Br$_2$F$_2$Sn in Cmmm, #65 was studied in r2SCAN+D3(BJ), where its V/N equals 28 Å^3/atom.
Within PET-OMAD-S (machine-learned potential), GaN is found to have a V/N of 11 Å^3/atom. In the lab, it shows a volume of 11.52 Å³/atom (diffraction).
Within GGA-PBE, Ga2AlN3 in Cc (-3% biaxial strain in the (001) plane) is found to have a V/N of 11 Å^3/atom.
Within GGA-PBEsol, Hf$_2$MoN$_4$Zr in P4mm, #99 (external pressure of 2 GPa) is found to have a V/N of 11 Å^3/atom.
Na$_2$S$_4$SiSr in P-42c, #112 was studied in GGA-PBEsol, where its V/N equals 25 Å^3/atom.
HgO$_2$Zn in P3m1, #156 was studied in GGA-PBEsol, where its V/N equals 14 Å^3/atom.
F$_3$LiNa$_2$ in P-3m1, #164 was studied in RPBE, where its V/N equals 12 Å^3/atom.
β-SeSn in Cmcm, #63 (-1.5% isotropic strain within the (010) plane) was studied in rev-vdW-DF2, where its V/N equals 26 Å^3/atom. Measurements on unstrained SeSn (Fm-3m) find a volume of 27.27 Å³/atom (diffraction).
Within GGA-PBE, Cd$_2$HgMg$_2$Se$_5$ in P3m1, #156 (-1.5% isotropic strain within the (11-20) plane) is found to have a V/N of 28 Å^3/atom.
Within MACE-MPA-0 (machine-learned potential), hcp Sc in P6$_3$/mmc, #194 is found to have a V/N of 24 Å^3/atom. When Sc (P63/mmc) is measured, the volume is 24.81 Å³/atom (diffraction).
Within GGA-PBE, Ba$_2$O$_6$TeZn in Fm-3m, #225 (+1% isotropic strain within the (001) plane) is found to have a V/N of 15 Å^3/atom.
Within LDA, Mo$_3$N$_4$W in P3m1, #156 (+0.8% isotropic strain within the (0001) plane) is found to have a V/N of 10 Å^3/atom.
Within PET-MAD-S 1.6 (machine-learned potential), O$_6$Sc$_2$SiZn in I4/m, #87 (external pressure of 4 GPa) is found to have a V/N of 10 Å^3/atom.
Within GGA-PBE, L12 Ir$_3$Sc in Pm-3m, #221 is found to have a V/N of 15 Å^3/atom.
Within MACE-MPA-0 (machine-learned potential), GeHfO$_8$Zr$_2$ in I-4, #82 (-1% isotropic strain within the (001) plane) is found to have a V/N of 11 Å^3/atom.
Within GGA-PBEsol, Ba$_2$O$_9$SrTi$_3$ in Amm2, #38 (-1.6% isotropic strain within the (001) plane) is found to have a V/N of 12 Å^3/atom.
Within GGA-PBEsol, Ca$_2$HSb in P-6m2, #187 (external pressure of 6 GPa) is found to have a V/N of 28 Å^3/atom.
Within PBE+U, Ba$_2$CrO$_6$Re in I4/mmm, #139 is found to have a V/N of 13 Å^3/atom.
CSi$_2$Sn in R3m, #160 was studied in rev-vdW-DF2, where its V/N equals 17 Å^3/atom.
chalcopyrite AgGaS$_2$ (relaxed from the Cc phase) was studied in PET-OMAD-S (machine-learned potential), where its V/N equals 21 Å^3/atom. Experiment gives AgGaS2 (I-42d) a volume of 21.30 Å³/atom (diffraction).
GeNi$_2$Si in Pmm2, #25 (-1.5% [100] uniaxial strain) was studied in MACE-MPA-0 (machine-learned potential), where its V/N equals 12 Å^3/atom.
CSZr$_2$ MAX phase was studied in GGA-PBEsol, where its V/N equals 15 Å^3/atom. In the lab, it shows a volume of 15.12 Å³/atom (diffraction).
AsGa$_2$In$_2$P$_3$ in R3m, #160 (+3% [0001] uniaxial strain) was studied in PET-OMat-S (machine-learned potential), where its V/N equals 25 Å^3/atom.
Within SevenNet-l3i5 (machine-learned potential), FeO$_3$V in R3c, #161 (-1.5% isotropic strain within the (0001) plane) is found to have a V/N of 10 Å^3/atom.
Within MACE-MPA-0 (machine-learned potential), Pb$_2$Se$_3$Sn in Pmmm, #47 (external pressure of 1.5 GPa) is found to have a V/N of 25 Å^3/atom.
AsGa$_2$N in R3m, #160 was studied in GGA-PBEsol, where its V/N equals 17 Å^3/atom.
GeHfMg$_4$O$_8$ in P3m1, #156 was studied in SevenNet-0 (machine-learned potential), where its V/N equals 12 Å^3/atom.
Within GGA-PBEsol, In$_2$PSb in R3m, #160 is found to have a V/N of 30 Å^3/atom.
Within rev-vdW-DF2, MoSe$_3$TeW in P3m1, #156 is found to have a V/N of 22 Å^3/atom.
Within GFN1-xTB (tight binding), C$_2$Ge$_3$Si$_5$ in I-4m2, #119 (+3% isotropic strain within the (001) plane) is found to have a V/N of 18 Å^3/atom.
zincblende AlP was studied in GFN1-xTB (tight binding), where its V/N equals 21 Å^3/atom.
Within GFN1-xTB (tight binding), GeSi$_3$ in P3m1, #156 (+2% isotropic strain within the (10-10) plane) is found to have a V/N of 23 Å^3/atom.